DFT results

| compound | symmetry | system | method | remark | volume [Å³ per atom] | experiment |
|---|---|---|---|---|---|---|
| Pt3 Zn1 | No. 123 | - | BEEF-vdW | - | 15.4 | Pt3 Zn1 (Pm-3m): volume 14.75 Å³/atom (diffraction) |
| BaAu2 | P6/mmm | - | HSE06 | - | 28.9 | volume 27.44 Å³/atom (diffraction) |
| Ca1 Ir2 Ti2 | No. 139 | - | r²SCAN-L | - | 19.5 | - |
| V3Mo | Fm-3m | - | rSCAN | - | 13.8 | - |
| Cu1 Ir3 | No. 65 | uniaxial strain ε = -2.4% along [100] | HSE06 | - | 13.5 | - |
| TiTaIr2 | Pm | - | HSE06 | - | 15.7 | - |
| As1 Ga1 In4 Sb4 | No. 160 | at 3 GPa | HSE06 | - | 30.8 | - |
| Cu1 O2 Y1 | No. 12 | - | MACE-MPA-0 (machine-learned potential) | - | 15.9 | - |
| Al3 In1 N5 Sc1 | No. 160 | uniaxial strain ε = +2.4% along [0001] | LDA | - | 12.1 | - |
| K2PbGeBr6 | R3 | at 1.5 GPa | PET-MAD-S 1.6 (machine-learned potential) | - | 33.3 | - |
| Ni1 Pd1 Sn4 | No. 123 | at 6 GPa | r²SCAN+rVV10 | - | 20.0 | - |
| Cd3 Hg2 Se4 Te2 Zn1 | No. 8 | - | Stillinger-Weber (force field) | - | 28.7 | - |
| Cu1 Nb1 Ni6 | No. 65 | -3% (001) biaxial strain | r2SCAN | - | 11.1 | - |
| anatase-type tin dioxide | No. 141 | - | PET-OMAD-S (machine-learned potential) | - | 13.7 | SnO2 (P42/mnm): volume 11.91 Å³/atom (diffraction) |
| As3 In5 O3 | No. 25 | - | r2SCAN | - | 25.5 | - |
| super-Cmcm indium antimonide | - | uniaxial strain ε = +2.4% along [001] | r²SCAN-L | - | 29.4 | unstrained InSb (F-43m): volume 33.85 Å³/atom (diffraction) |
| RbKAuAs | Ama2 | - | PBEsol | - | 30.3 | - |
| IGZO | No. 160 | at 10 GPa | r2SCAN | - | 11.1 | - |
| Ba2 Bi3 P1 Zn4 | No. 21 | +3% (001) biaxial strain | PET-MAD-S 1.6 (machine-learned potential) | doubtful: it relaxed to a cell whose proportions differ from the given one's by over 8% | 26.5 | - |
| Hf2TiSiC4 | P3m1 | at 4 GPa | HSE06 | - | 13.5 | - |
| Au2 Ca1 Sr1 | No. 38 | - | r2SCAN | - | 27.4 | - |
| Bi1 S4 Sb3 Te2 | No. 8 | - | rVV10 | - | 28.3 | - |
| Al1 Li1 Mo1 Os1 | No. 216 | -2.4% (001) biaxial strain | LDA | - | 13.2 | - |
| Ti3C2N | I4/mmm | - | LDA | - | 9.5 | - |
| Nb1 Ru7 | No. 187 | - | optB86b-vdW | - | 14.0 | - |
| Br1 Li4 N1 | No. 166 | - | PET-MAD-S 1.6 (machine-learned potential) | - | 13.7 | - |
| MgC2 | P42/mnm | - | LDA | - | 12.2 | - |
| Al3 N1 P2 | No. 186 | at 5 GPa | BLYP | - | 17.2 | - |
| Bi1 O5 Ta1 | No. 85 | - | r²SCAN+D3(BJ) | - | 13.6 | - |
| P-Ti3AlC | - | +2.4% (001) biaxial strain | TPSS | - | 15.0 | - |
| zirconium carbosulfide MAX phase | - | -1.5% (10-10) biaxial strain | PBEsol | - | 14.7 | unstrained Zr2CS (P63/mmc): volume 15.12 Å³/atom (diffraction) |
| Ga4AlNAs4 | R3m | - | r2SCAN | - | 20.4 | - |